HSEsol gives Rh3ReAs4 in Pm (+2% biaxial strain in the (001) plane) a density of states within about 0.2 eV of the Fermi level of 0.356 states/eV per atom, an energy relative to the unstrained cell of 10.88 meV/atom and a mean in-plane stress, positive in tension of 5.801 GPa.
r2SCAN predicts that TlC4O2F2 in P-1 (uniaxial ε_[010] = +1.5%, ε⊥ = 0) has an energy relative to the unstrained cell of -0.053 meV/atom and a uniaxial stress, positive in tension of 0.477 GPa.
PET-MAD-S 1.6 (machine-learned potential) gives GeSe2 in P-3m1 (remark: doubtful: it includes the strain energy of another functional's geometry) an energy relative to the P41212 structure of 99.66 meV/atom.
r2SCAN predicts that NbCuS3 in R-3 has a volume of 18.1 Å³ per atom.
rev-vdW-DF2 predicts that O (oxygen) in P42/mnm (at 4 GPa) has a net magnetic moment of 1.00 μB per atom.
PBEsol gives BiLuO4 in P21/c (remark: without LO-TO splitting) a highest zone-center phonon frequency of 641 cm⁻¹.
When unstrained Li2O (Fm-3m) is measured, the band gap is 8.0 eV. r2SCAN predicts that anticotunnite lithium oxide (under uniaxial strain of -1.5% in the [001] direction) has a calculated band gap of 6.92 eV.
MACE-MPA-0 (machine-learned potential) predicts that Ga2Pt4TiMg in Amm2 has a bulk modulus of 140 GPa.